HSE06 predicts that a (11$\bar{2}$0)-oriented surface of Gadox (gadolinium oxysulfide) (5.7 Å film) has a calculated band gap of 2.86 eV. In experiments on bulk Gd2O2S (P-3m1), the optical gap is 4.6 eV (roughly, at an unstated temperature). r²SCAN gives Mg8Pt2Ni [C2/m] an electronic density of states near the Fermi level (within about 0.4 eV) of 0.367 states/eV per atom. MACE-MPA-0 (machine-learned potential) gives a neutral C interstitial in TaSi2 [P3212] (27-atom cell, Ta-rich) an energy of formation of 3.44 eV. r²SCAN gives Ni$_3$CaSb$_2$ [C2/m] an E$_{form}$ of -0.39 eV/atom. HSE06 predicts that substitutional Mg on the In site (Mg$_\text{In}$) in Ga$_3$In$_2$As$_4$Sb [F222] (1 in 6) has a calculated energy gap between occupied and unoccupied states of 0.000 eV. LDA gives SnPb$_4$SSe$_4$ (100) [C2/m] (12.3 Å film) a calculated band gap of 0.73 eV. PET-OMat-S (machine-learned potential) gives substitutional Pt on the Rh site (Pt$_\text{Rh}$) in C15 Rh$_2$Lu [Fd$\bar{3}$m] (1 in 16) a substitutional energy of -0.57 eV. r²SCAN gives the U-Pd-Au compound UPdAu₄ [F4̄3m, No. 216] an electronic density of states near the Fermi level (within about 0.4 eV) of 1.656 states/eV per atom. r²SCAN gives Sn$_8$Cu$_3$Au$_5$ [P3m1] an a of 4.284 Å and a c of 21.41 Å. r²SCAN predicts that the (001) surface of Zr2MoGe6 [C222] (20.6 Å film) has a calculated band gap of 0.00 eV. r2SCAN+D3(BJ) predicts that TcUC$_2$ (001) [Pnma] (16.4 Å film) has an electronic density of states near the Fermi level (within about 0.2 eV) of 1.254 states/eV per atom. PBEsol predicts that NiV [P4/nmm] has an electronic density of states near the Fermi level (within about 0.2 eV) of 0.860 states/eV per atom, an average v$_F$ of 2.821 10⁵ m/s, a G$_{VRH}$ of 67.16 GPa, an isotropic Young's modulus in the Voigt–Reuss–Hill (VRH) scheme of 183.2 GPa, an elastic stiffness c11 of 267.1 GPa and an elastic stiffness c12 of 239.4 GPa.